Formula	Space group	Case	Functional	Remark	Result	measured
tetragonal LiTe<sub>2</sub>Y	#141	-	WC	-	Debye temperature (elastic) 241.8 K	-
Sn3GeO8	Immm	-	optB88-vdW	-	enthalpy of mixing ΔH<sub>mix</sub> from the P42/mnm end members GeO<sub>2</sub> and SnO<sub>2</sub> 32.59 meV per atom	-
Ta3NbW2	P4/mmm	-	PET-OMat-S (machine-learned potential)	-	lowest Γ-point phonon frequency excluding acoustic modes (imaginary reported as negative) 63.59 cm^-1	-
tetragonal Cd<sub>4</sub>O<sub>5</sub>Zn	#79	-	hybrid DFT (HSE06)	-	theoretical lowest direct bandgap 2.224 eV	Cd0.8Zn0.2O (alloy, Fm-3m): optical gap = 2.52 eV (film, Optical gap)
orthorhombic Cu<sub>2</sub>GeS<sub>3</sub>	#44	-2.25% [010] uniaxial strain, lateral dimensions fixed	hybrid DFT (HSE06)	doubtful	theoretical bandgap energy 0.72 eV	unstrained Cu2GeS3 (Cc): band gap = 1.65 eV (powder, 295 K, quantum-efficiency edge)
hexagonal Pt<sub>3</sub>Sn	#194	-	DFT (r2SCAN)	-	ρ 17.88 g/cm³; average nearest-neighbor distance 2.838 Å; unit cell dimension a 5.713 Å; unit-cell parameter c 4.626 Å; average distance from the Pt site to its 12 nearest neighbors 2.848 Å	-
rhombohedral O<sub>6</sub>Pb<sub>3</sub>Sn	#146	-	DFT (r2SCAN)	-	average electronic part of the relative permittivity 5.218; isotropically averaged refractive index n(λ → ∞) 2.284	-
hexagonal NSc<sub>3</sub>Zn	#176	-	MACE-MPA-0 (machine-learned potential)	-	heat of formation -0.90 eV/atom	-
monoclinic CdN<sub>6</sub>	#5	+2.4% [100] uniaxial strain	DFT (PBEsol)	-	atomic volume 14.7 Å³ per atom	-
tetragonal BaGa<sub>4</sub>Pt<sub>3</sub>	#123	-	DFT-LDA	-	heat of formation -0.70 eV/atom	-
orthorhombic AlBP<sub>2</sub>	#31	-	DFT-LDA	-	theoretical bandgap energy 0.35 eV	-
Cs2SrSn2S4	C2/m	-	PET-MAD-S 1.6 (machine-learned potential)	-	Debye temperature (elastic) 152.5 K	-
hexagonal AsTa	#189	-	r²SCAN+D3(BJ)	-	atomic volume 19.6 Å³ per atom	-
rhombohedral Ag<sub>2</sub>CaCl<sub>6</sub>Ge	#146	-	DFT (r2SCAN)	-	atomic volume 25.2 Å³ per atom	-
tetragonal AgBa<sub>2</sub>CCo	#123	-	DFT-LDA	-	theoretical bandgap energy 0.00 eV	-
cubic AsCuZn<sub>2</sub>	#225	-	hybrid DFT (HSE06)	-	theoretical bandgap energy 0.00 eV	-